## Ga₃AlNAs₃ (No. 6)
DFT (LDA) results
volume: 18.7 Å³ per atom

## InGa₄P₄Sb (No. 160)
DFT-r2SCAN results
remark: without LO-TO splitting
highest zone-center phonon: 378 cm⁻¹

## Ca₂AuN (No. 166)
DFT-PBEsol results
volume: 19.6 Å³ per atom
lab value: Ca2AuN (Cmcm): volume 19.89 Å³/atom (diffraction)

## CsKCdO₂ (No. 12)
DFT-r2SCAN results
remark: doubtful
static dielectric constant: 8.9

## LuZr₄ (No. 87)
TM results
density of states within about 0.2 eV of the Fermi level: 1.501 states/eV per atom

## Al2B3N5 (Imm2), at 9 GPa
DFT-r2SCAN results
remark: without LO-TO splitting
highest zone-center phonon: 1093 cm⁻¹

## marcasite FeS2 (Pnnm), at 4 GPa
DFT (LDA) results
volume: 12.4 Å³ per atom
lab value: FeS2 (Pnnm) at ambient pressure: volume 13.61 Å³/atom (diffraction)

## CuPt-ordered Ga₂PAs (No. 160), -0.5% biaxial strain in the (0001) plane
DFT-r2SCAN results
strain normal to the (0001) plane: 0.225 %

## BaZnGa₃ (No. 107)
DFT-HSE06 results
density of states within about 0.2 eV of the Fermi level: 0.315 states/eV per atom
shear modulus (Hill average): 34.48 GPa
Young's modulus (Hill average): 83.81 GPa
elastic constant C11: 86.35 GPa
elastic constant C12: 19.59 GPa
elastic constant C13: 36.68 GPa

## Ge₂SnTe₂S₂ (No. 8)
DFT (LDA) results
density of states within about 0.4 eV of the Fermi level: 0.374 states/eV per atom

## NiB₄ (No. 166), +2% biaxial strain in the (0001) plane
MACE-MPA-0 (machine-learned potential) results
remark: without LO-TO splitting
highest zone-center phonon: 737 cm⁻¹

## Hf₃ZrN₄ (No. 25)
DFT-PBEsol results
phonon-limited resistivity at 300 K: 15.0 μΩ cm

## Au₃AgNi₂ (No. 123)
HLE17 results
density of states within about 0.2 eV of the Fermi level: 0.738 states/eV per atom
largest spin moment on one atom: 0.000 μB

## AlNbPt2 (P4/mmm)
PET-OMAD-S (machine-learned potential) results
remark: without LO-TO splitting
highest zone-center phonon: 327 cm⁻¹

## Cd₂Zn₃Se₃Te₂ (No. 160), +1% biaxial strain in the (11-20) plane, other dimensions held
DFT-PBEsol results
lowest optical phonon at the zone centre (negative if imaginary): 25.87 cm⁻¹

## In₂GaN₃ (No. 164)
DFT-PBEsol results
elastic constant C33: 387.9 GPa
elastic constant C44: 102.6 GPa
Poisson's ratio (Hill average): 0.287
longitudinal speed of sound in a polycrystal: 6.227 km/s
transverse speed of sound in a polycrystal: 3.401 km/s
elastic Debye temperature: 500.1 K

## SrCu₄P₂ (No. 166)
DFT-PBEsol results
density of states within about 0.2 eV of the Fermi level: 0.243 states/eV per atom

## RbIrSe₂ (No. 160)
revPBE0 results
calculated band gap: 2.71 eV

## Ag₄Zn₂Si₂Se₅S₃ (No. 1)
PBEsol+U results
remark: doubtful: it includes the strain energy of another functional's geometry
energy of mixing from Ag2ZnSiS4 and Ag2ZnSiSe4 in the Pc structure: -1.005 meV/atom

## KAgAl₂S₄ (No. 121)
GW (G0W0 from PBEsol) results
calculated band gap: 3.10 eV

## MoGeSi (No. 15)
DFT-PBEsol results
density of states within about 0.2 eV of the Fermi level: 0.297 states/eV per atom
shear modulus (Hill average): 101.4 GPa
Young's modulus (Hill average): 258.9 GPa
Drude plasma energy (mean over directions): 2.490 eV
resistivity times mean free path, ρλ (mean over directions): 31.26 10⁻¹⁶ Ω m²
Poisson's ratio (Hill average): 0.277

## FrLuSe₂ (No. 166)
DFT-PBEsol results
static dielectric constant: 13.9

## silver indium telluride (AgInTe₂) (No. 122), +1.5% uniaxial strain along [110]
DD-RSH-CAM results
calculated band gap: 1.07 eV
lab value: unstrained AgInTe2 (I-42d): band gap 1.03 eV

## LiPd2Sn (Fm-3m)
DFT-PBEsol results
lowest optical phonon at the zone centre (negative if imaginary): 119.9 cm⁻¹